According to OFR2, KY2NbO6 [R3] has a cell volume per atom of 14.4 Å^3/atom.
At the B1WC level, ordered In0.25Al0.25Ga0.5Te0.25Se0.75 [Cm] (biaxially strained by +0.8% in the (100) plane) shows a calculated VBM–CBM gap of 1.29 eV.
At the r2SCAN0 level, rhombohedral ScCuO2 ((11-20) biaxial strain, ε∥ = +1.5%, ε⊥ = 0) shows a calculated Eg (direct) of 4.724 eV, an E_strain of 7.285 meV atom⁻¹ and an average of the two in-plane principal stresses (tension taken as positive) of 5.959 GPa. When unstrained ScCuO2 (3-layer polytype, R-3m) is measured, the optical gap is 3.88 eV (powder, UV-vis absorption spectra).
According to r²SCAN, ordered Cs0.5Rb1.5TlInTe2 [Pm] has a mass per unit volume of 4.936 g/cc, a ⟨dNN⟩ of 3.277 Å, a lattice constant a of 6.474 Å, a b lattice parameter of 4.814 Å, a lattice parameter c of 16.60 Å and a β (conventional cell) of 90.30 degrees.
According to r²SCAN, Ca3WO6 [P21/c] has a lowest zone-center optical phonon frequency (negative if imaginary) of 76.75 cm⁻¹.
At the GGA-PBEsol level, Pb4CdS5 [R-3m] shows a cell volume per atom of 24.4 Å^3/atom.
According to optB88-vdW, K4H4TeSSe2 [Cm] has an E_f of -0.75 eV/atom.
At the r2SCAN+SOC level, YSc2Al6 [P6/mmm] shows a cell volume per atom of 19.2 Å^3/atom.